DFT results

| crystal | symmetry | method | bulk modulus B_0 [GPa] | experiment |
|---|---|---|---|---|
| monoclinic Cu4 Li2 S3 | C2/m | r2SCAN meta-GGA | 60 | - |
| orthorhombic B1 Nb1 Ru1 | Pmma | r2SCAN+rVV10 | 294 | - |
| hexagonal Ba1 Bi1 Pd1 | P-6m2 | r2SCAN meta-GGA | 48 | - |
| orthorhombic Cr4 Si5 Zr2 | Ibam | r2SCAN meta-GGA | 125 | - |
| cubic Au16 Cr1 Y15 | Fm-3m | DFT (PBEsol) | 96 | - |
| rhombohedral Mn1 N16 Pt7 | R-3 | r2SCAN meta-GGA | 303 | - |
| calcite-type AlBO3 | - | r2SCAN+rVV10 | 231 | bulk modulus = 207.2 GPa (synchrotron powder XRD in a diamond anvil cell at room temperature) |
| monoclinic Ge1 Ni1 Sb1 | P21/c | r2SCAN meta-GGA | 107 | - |
| monoclinic In15 Ni1 P8 Sb8 | C2 | r2SCAN+rVV10 | 56 | - |
| trigonal Na1 P2 S6 Sc1 | P-31c | r2SCAN meta-GGA | 18 | - |
| monoclinic Ba2 Si1 Te4 | P21/m | r2SCAN meta-GGA | 23 | - |
| cubic Mg1 Rh2 Si1 | Fm-3m | r2SCAN meta-GGA | 201 | - |
| ScPd2Zn | I4/mmm | r2SCAN meta-GGA | 140 | - |
| rhombohedral Ca3 Mg2 Ni13 | R-3m | r2SCAN meta-GGA | 122 | - |
| monoclinic Cs2 O8 W1 | P21/c | r2SCAN+rVV10 | 25 | - |
| hexagonal Al5 Mo1 | P6322 | r2SCAN meta-GGA | 133 | - |
| monoclinic B1 F5 Mg1 | C2/c | r2SCAN+rVV10 | 40 | - |
| rhombohedral Ca1 Ge1 N1 | R-3m | r2SCAN meta-GGA | 76 | - |
| hexagonal Ag1 Bi1 Ca1 | P63/mmc | r2SCAN meta-GGA | 44 | - |
| K4Au7Ge2 | R-3m | r2SCAN meta-GGA | 47 | - |
| Cu19Sn16 | P1 | r2SCAN+rVV10 | 99 | - |
| rhombohedral Ag1 Au1 | R-3m | r2SCAN meta-GGA | 129 | - |
| tetragonal Al2 Mg1 N4 Si1 | I-42m | r2SCAN+rVV10 | 204 | - |
| orthorhombic ordered Ga2Te2.5S0.5 | Pmm2 | r2SCAN+rVV10 | 30 | - |
| TaIr5Al4 | P4/mmm | r2SCAN+rVV10 | 269 | - |
| orthorhombic Ga2 La1 Pt1 | Cmcm | r2SCAN meta-GGA | 89 | - |
| monoclinic Co1 Fe5 Ga6 | P2/m | r2SCAN meta-GGA | 143 | - |
| rhombohedral Cu7 Nb6 | R-3m | r2SCAN meta-GGA | 179 | - |
| Sm2Mo2C3 | C2/m | r2SCAN+rVV10 | 163 | - |
| trigonal Bi1 Mn2 O6 | P-31m | r2SCAN+rVV10 | 169 | - |
| tetragonal B1 Ni2 | I4/mcm | DFT (PBEsol) | 280 | bulk modulus = 236.8 GPa (powder, high-pressure X-ray diffraction) |
| hexagonal Mn1 Te2 Y6 | P-62m | r2SCAN meta-GGA | 55 | - |